Rb2SnMg2Te4 [C2/m] by hybrid DFT (HSE06) => computed E_g^dir 1.880 eV
Mg2STe [I-42d], at 3 GPa by DFT-LDA => computed E_g^dir 2.512 eV
ZnSiN2 [R3m], +6.75% shear strain between [1-100] and [0001] by DFT (r2SCAN) => computed E_g^dir 1.108 eV
K2ThPbSeS3 [Pm] by hybrid DFT (HSE06) => computed E_g^dir 2.750 eV
Na2CdSiSe2Te2 [C2] by PBEsol+D3 => computed E_g^dir 1.337 eV
SrZrN2 [R-3m], +3.6% biaxial strain in the (0001) plane by HLE17 => computed E_g^dir 1.258 eV
PNO [I212121], +0.8% uniaxial strain along [100] by RS-DDH => computed E_g^dir 8.680 eV
luzonite-type In0.25Ga0.75P [P-43m] by GW (G0W0@HSE06) => computed E_g^dir 2.289 eV
BeZnGe2Sb4 [I-4] by DFT (PBEsol) (remark: doubtful: the gap is so narrow that the bands may be crossed or inverted) => computed E_g^dir 0.317 eV
Li3TaO4 [C2/m], -2% biaxial strain in the (001) plane by DD-PBE0 => computed E_g^dir 4.597 eV; vs experiment: unstrained Li3TaO4 (alloy, Fm-3m): smallest direct gap 4.95 eV (diffuse reflectance)
LiKHgTe [F-43m] by hybrid DFT (HSE06) => computed E_g^dir 1.700 eV
hexagonal InGaO3 [P6_3/mmc], -2.25% uniaxial strain along [11-20], other dimensions held by DFT-LDA => computed E_g^dir 2.002 eV; vs experiment: unstrained InGaO3 (β-Ga2O3 type, C2/m): band gap 3.3 eV (approximate)
NaAgGa2S4 [I-4] by DD-RSH-CAM => computed E_g^dir 3.611 eV
Cs4AuCuAs2 [C2/m], at 6 GPa by PBEsol+D3 => computed E_g^dir 0.696 eV
Li2HgSiSSe3 [Cm] by hybrid DFT (HSE06) => computed E_g^dir 2.410 eV
In2SnTe [I-42d] by hybrid DFT (HSE06) => computed E_g^dir 0.243 eV
KBr2 [C2/m], +4.5% biaxial strain in the (100) plane by PBE0-1/3 => computed E_g^dir 4.840 eV, energy relative to the unstrained structure 6.741 meV/atom, half-trace of the in-plane stress tensor (compression negative) 0.565 GPa
Au2N2C2SO [Pm] by r2SCAN+D3(BJ) => computed E_g^dir 2.209 eV
Ba2La4SO7 [R3m], +4.5% biaxial strain in the (0001) plane by DFT (r2SCAN) => computed E_g^dir 3.848 eV
ε-InSe [P-6m2] by HSE06+D3 => computed E_g^dir 1.216 eV; vs experiment: band gap 1.31 eV (4 K, near-band-edge photoluminescence peak)
wurtzite ZnS [P63mc] by SCAN0 => computed E_g^dir 4.433 eV; vs experiment: band gap 3.91 eV (2H, 2 K, gap at Gamma)
LaPtSbO6 [P312] by DFT (r2SCAN) => computed E_g^dir 2.909 eV
AlSF [P4/nmm] by hybrid DFT (HSE06) (remark: doubtful: the gap is so narrow that the bands may be crossed or inverted) => computed E_g^dir 1.244 eV
CdBe4S2Se3 [Imm2], -1.5% uniaxial strain along [010] by CAM-B3LYP => computed E_g^dir 5.936 eV